Computed values

[v2-sregTM] MnPdN2 [I-42d], -1.2% uniaxial strain along [100]: DOS within ~0.2 eV of EF = 0.768 states/eV per atom
[HSE] Cd2HgZnTe4 [Cm, #8], shear strain of +1.5% between the [001] and [010] directions: theoretical E_gap = 1.11 eV
[GGA-PBEsol] W3In [P4/mmm, #123]: DOS within ~0.2 eV of EF = 0.540 states/eV per atom, arithmetic mean of the Voigt and Reuss shear moduli = 85.49 GPa, isotropic Young's modulus in the Voigt–Reuss–Hill (VRH) scheme = 225.6 GPa, elastic stiffness coefficient c11 = 280.8 GPa, elastic stiffness coefficient c12 = 206.3 GPa, elastic stiffness coefficient c13 = 163.8 GPa
[DFT-LDA] KNiO6I [P312, #149], +2.4% [0001] uniaxial strain, lateral dimensions fixed: theoretical smallest valence-to-conduction band gap at the same k-point = 1.326 eV
[PET-MAD-S 1.6 (machine-learned potential)] CdHfRh4Zn2 [P4/mmm, #123]: E_f = -0.61 eV per atom
[SCAN] KSeO4 [P-1], +1.5% uniaxial strain along [100]: theoretical E_gap = 4.06 eV
[GGA-PBEsol] A15 Nb3Au, (111)-plane biaxial strain: +1.5%: average volume per atom = 17.5 Å³ per atom [experimental value: unstrained Nb3Au (Pm-3n): volume 17.66 Å³/atom (diffraction)]
[PET-OMat-S (machine-learned potential)] Ag6CdGa [P4/mmm]: average volume per atom = 18.1 Å³ per atom
[AM05] Cd4SSe2Te [I-42m, #121] (remark: without LO-TO splitting): ω_max(Γ) = 277 cm⁻¹
[GGA-PBEsol] CaGaAlSe3Te [P1] (remark: doubtful): reciprocal of the direction-averaged inverse hole effective mass = 0.899 m_e
[MACE-MPA-0 (machine-learned potential)] Cr2Nb2C3 [C2/m, #12]: bulk modulus B0 = 255 GPa
[GGA-PBEsol] La2Mn2CGa2 [C2/m, #12]: magnetic moment per atom = 0.42 μ_B/atom
[rSCAN] Zn3SiGe2C3S3 [P31c, #159]: theoretical E_gap = 1.84 eV
[MS-B86bl] Co2B3 [P63/mmc, #194]: E_f = -0.08 eV per atom
[r²SCAN] Ba6Bi3N2 [I4/mmm], +2% uniaxial strain along [110], other dimensions held: DOS within ~0.4 eV of EF = 1.214 states/eV per atom, E(ε) − E(0) = 2.557 meV/atom, σ (uniaxial, tension positive) = 0.990 GPa
[PET-OMat-S (machine-learned potential)] Cu2Ge2SSe3 [Cmmm, #65]: lowest q = 0 optical phonon frequency ν_opt (minus sign if imaginary) = -116.5 cm⁻¹
[SOGGA11] Mo3WO12 [Cm, #8], (001)-plane biaxial strain: +3% (remark: doubtful): electron effective mass = 1.41 m_e
[GGA-PBEsol] Pd3NiAu2 [P4/mmm], spins ferromagnetic: length of lattice vector a = 2.797 Å, lattice constant c = 11.25 Å, ρ_calc = 14.56 g/cc, nearest-neighbor distance averaged over all atoms = 2.673 Å
[r²SCAN] CdPb3S3Se [R3m, #160]: E_f = -0.66 eV per atom
[r²SCAN] NpN [P63/mmc, #194] (remark: doubtful): arithmetic mean of the Voigt and Reuss shear moduli = 42.83 GPa, isotropic Young's modulus in the Voigt–Reuss–Hill (VRH) scheme = 116.1 GPa, relative energy (rocksalt phase = 0) = 304.1 meV/atom, VRH Poisson's ratio = 0.356, longitudinal wave speed cL in a polycrystal = 3.797 km s⁻¹, shear sound speed (polycrystalline) = 1.797 km s⁻¹
[GGA-PBEsol] Ir2Rh3Ag [P3m1, #156], at the lattice parameters of Ir2Co3Ag: nearest-neighbor distance averaged over all atoms = 2.587 Å, Rh-site bond length averaged over the 12 nearest neighbours = 2.623 Å
[GGA-PBEsol] Ca4Sb2S [I-42d, #122]: average volume per atom = 27.4 Å³ per atom
[r²SCAN] NiRu2Cu5 [Pmmm, #47]: ρ_calc = 9.950 g/cc, nearest-neighbor distance averaged over all atoms = 2.462 Å, length of lattice vector a = 2.462 Å, lattice parameter b = 5.181 Å, lattice constant c = 7.570 Å, Ru-site bond length averaged over the 12 nearest neighbours = 2.577 Å
[GGA-PBEsol] LuScP2 [R-3m, #166]: average volume per atom = 19.2 Å³ per atom